Computed values

According to vdW-DF-cx, rhombohedral NaCl3 [R-3m] has an electron effective mass m* of 0.71 mₑ.

According to mBEEF, Tl2Al2Se3S [Pm] has an electron effective mass m* of 0.43 mₑ.

According to r2SCAN+D3(BJ), C12H12F4CuN2 [P-1] has an average volume per atom of 9 A^3/atom.

At the WC level, tetragonal CoRuCuAl2 [P4mm] ([001], [100] shear strain component = +5.4%) shows a density of states N(E) averaged over approximately E_F ± 0.2 eV of 0.709 states/eV per atom.

At the DFT (r2SCAN) level, trigonal Mo2Ta2S3Te5 [P3m1] shows a calculated band gap E_g of 0.0 eV.

According to DFT (PBEsol), cubic In2Si2O7 [Fd-3m] (under 10 GPa pressure) has an average volume per atom of 9 A^3/atom. As measured, In2Si2O7 (C2/m) at ambient pressure has a volume of 11.89 Å³/atom (300 K, diffraction).

At the DFT (PBEsol) level, rhombohedral MgZn6S6Se [R3m] shows an electron effective mass m* of 0.16 mₑ.

At the WC level, Ti2InN MAX phase (biaxial ε_∥ = +1.6%, (10-10) plane) shows a density of states N(E) averaged over approximately E_F ± 0.2 eV of 0.552 states/eV per atom.

At the SCAN level, monoclinic NiSi2P3 [Cm] shows an average volume per atom of 17 A^3/atom.

At the DFT (PBEsol) level, rhombohedral Ti2ScN [R-3m] shows an average volume per atom of 15 A^3/atom.

According to DFT (LDA), orthorhombic Ba2Pd3SiZn4 [C222] has a density of states N(E) averaged over approximately E_F ± 0.2 eV of 0.365 states/eV per atom.

At the PET-OMat-S (machine-learned potential) level, B2 PtAl [Pm-3m] shows an average volume per atom of 15 A^3/atom.

According to DFT (LDA), tetragonal Ti2Fe2Co2AlGa [P-4m2] (remark: doubtful: it includes the strain energy of another functional's geometry) has an enthalpy of formation of -0.6 eV/atom.

According to MS-PBEl, hexagonal Mg2NiAl [P63/mmc] has a density of states N(E) averaged over approximately E_F ± 0.2 eV of 0.337 states/eV per atom.

According to DFT (PBEsol), orthorhombic Sr3Zn6Sn3PbGe2 [Fmm2] has a density of states N(E) averaged over approximately E_F ± 0.4 eV of 0.291 states/eV per atom.

According to DFT (r2SCAN), trigonal Na3K3Zn2NiO6 [P31m] (remark: doubtful: the average over energy may be far from the value at the Fermi level itself, and can even change the other way) has a density of states N(E) averaged over approximately E_F ± 0.4 eV of 0.285 states/eV per atom.

At the DFT (r2SCAN) level, monoclinic Ag4Fe2Sn2Se7S [Pm] (under 2 GPa pressure) shows a magnetization M of 0.0 Bohr magnetons per atom.

At the r2SCAN+rVV10 level, trigonal Ti2CoPd2Si4 [P-3m1] (uniaxial strain ε = +0.8% along [11-20]) shows a density of states N(E) averaged over approximately E_F ± 0.2 eV of 0.585 states/eV per atom, an E_strained − E_unstrained of 0.459 meV per atom and a longitudinal stress in uniaxial tension (+) or compression (−) of 1.039 GPa.

At the DFT (PBEsol) level, MgNbPt2 [P4/mmm] (remark: doubtful) shows a mean Fermi speed of 5.975 10⁵ m/s.

At the DFT (LDA) level, Hf2FeIr3 [Cmmm] shows a density of states N(E) averaged over approximately E_F ± 0.2 eV of 0.831 states/eV per atom, a spin polarization near E_F of -37.05 % and a highest spin moment of any atom of 1.754 μB.

According to PET-OMat-S (machine-learned potential), cubic Sc2PdAg [Fm-3m] has an isotropic shear modulus μ (Hill approximation) of 25.77 GPa, a polycrystalline Young's modulus (Hill) of 70.79 GPa, an elastic constant C11 of 110.7 GPa, an elastic constant C12 of 84.21 GPa, an elastic constant C44 of 40.12 GPa and a ν (Hill average) of 0.373.

According to HSE06+D3, AsS [C2/c] has an average volume per atom of 27 A^3/atom. Measurements on it find a volume of 25.36 Å³/atom (diffraction).

At the BEEF-vdW level, cubic SrAu4Sn [F-43m] shows a bulk modulus K of 68 GPa.

At the DFT (PBEsol) level, rhombohedral LaCuO3 [R-3c] (uniaxial strain ε = -1% along [0001]) shows a density of states N(E) averaged over approximately E_F ± 0.2 eV of 0.270 states/eV per atom, an E_strained − E_unstrained of 0.773 meV per atom and a longitudinal stress in uniaxial tension (+) or compression (−) of -1.985 GPa.